First-principles data

compound; space group; case; theory; remark; result; measured
Sc2O2Se; I4/mmm, tetragonal; -; DFT-PBE; -; calculated VBM–CBM gap 1.16 eV; -
CoAgCaAs2; I-4m2, tetragonal; (001) plane strained biaxially by -1%; SevenNet-l3i5 (machine-learned potential); -; volume 19.0 Å³ per atom; -
ordered Ga0.5Al0.5N; Cm, monoclinic; -; CHGNet 0.3.0 (machine-learned potential); -; volume 11.1 Å³ per atom; -
ordered Sn0.25Ge0.75O2; Cmmm, orthorhombic; -; rigid-ion Morse (force field); -; volume 10.0 Å³ per atom; -
Al; Fm-3m; -; DFT-r2SCAN; -; "shear sound speed (polycrystalline) 3.807 km s⁻¹; elastic-constant Debye temperature TD 504.3 K"; transverse speed of sound 3.1 km/s (torsion wave in bar), Debye temperature 428 K (low-temperature value)
Mn4Bi2O11; C2/m, monoclinic; -; PBE+U; -; "cell length a 14.15 Å; b lattice parameter 3.756 Å; lattice constant c 10.02 Å; β (conventional cell) 132.7 deg"; -
Tl3SbTe3; R3m, rhombohedral; -; DFT-PBE; -; harmonic mean of the directional hole effective masses 0.779 m_0; -
SnSi3C2Ge2; Pmm2, orthorhombic; -; PET-OMAD-S (machine-learned potential); doubtful: it relaxed to a cell whose proportions differ from the given one's by over 8%; formation energy from the elements 0.36 eV per atom; -
In2GaNAs2; P3m1; -; DFT-PBE; -; N(E) within ~0.2 eV of EF 0.112 states/eV per atom; -
Al2In3YN6; Cm, monoclinic; -; DFT-PBE; -; volume 14.4 Å³ per atom; -
CdGe2I6; P-3m1, trigonal; -; DFT (LDA); -; electron effective mass m* 0.54 m_0; -
Y3Mn2Sb3O14; R-3m; -; PBE+U; -; magnetization M 0.00 μ_B/atom; -
Zr2LaNaO6; Imm2, orthorhombic; -; MACE-MPA-0 (machine-learned potential); -; structural energy difference relative to the Amm2 form -26.23 meV per atom; -
MnTiO4; Pmn2_1, orthorhombic; -; DFT-PBEsol; not the ground state; volume 10.5 Å³ per atom; -
thallium thiogallate; I4/mcm, tetragonal; lattice parameters set to TlGaSe2 values; HSE06@PBE; -; calculated VBM–CBM gap 1.48 eV; unstrained TlGaS2 (monoclinic layered, C2/c): band gap 2.55 eV (10 K)
InScLaN3; Imm2, orthorhombic; -; DFT-PBEsol; without LO-TO splitting; ω_max(Γ) 491 1/cm; -
HfZrSi4; Pmma; -0.5% biaxial strain in the (010) plane; DFT-PBE; -; "cell length a 3.653 Å; b lattice parameter 3.706 Å; lattice constant c 14.62 Å; calculated density 6.412 g/cc; average distance from each atom to its closest neighbor 2.574 Å; shortest Si–neighbor distance in the first coordination shell 2.406 Å"; -
Ge2SiC; P3m1, trigonal; under 1 GPa pressure; DFT (LDA); -; "N(E) within ~0.2 eV of EF 0.414 states/eV per atom; average electron speed at the Fermi level 6.531 10⁵ m/s"; -
NiCo2Fe2; R3m, rhombohedral; -; MEAM (force field); -; volume 11.3 Å³ per atom; -
AlGaB2N4; Cm, monoclinic; (100) plane strained biaxially by -1%; DFT-r2SCAN; -; "cell length a 10.55 Å; b lattice parameter 2.807 Å; lattice constant c 4.965 Å; calculated density 4.425 g/cc; average distance from each atom to its closest neighbor 1.662 Å; shortest Ga–neighbor distance in the first coordination shell 1.845 Å"; -
SbBiSe2Te; R3m, rhombohedral; -; PBE+D3(BJ); -; lowest zone-center optical phonon frequency (negative if imaginary) 46.22 1/cm; -
NbCrSe4; -; free-standing 2D crystal, under an in-plane biaxial strain of +1.2%; revPBE; -; calculated VBM–CBM gap 0.00 eV; -
ordered In0.75Ga0.25S; Cm, monoclinic; -; PBE+D3(BJ); -; average distance from the S site to its 3 nearest neighbors 2.487 Å; -
diniobium pentoxide; I4/mmm, tetragonal; -; DFT-r2SCAN; -; volume 18.8 Å³ per atom; Nb2O5 (C2/c): volume 11.91 Å³/atom (diffraction)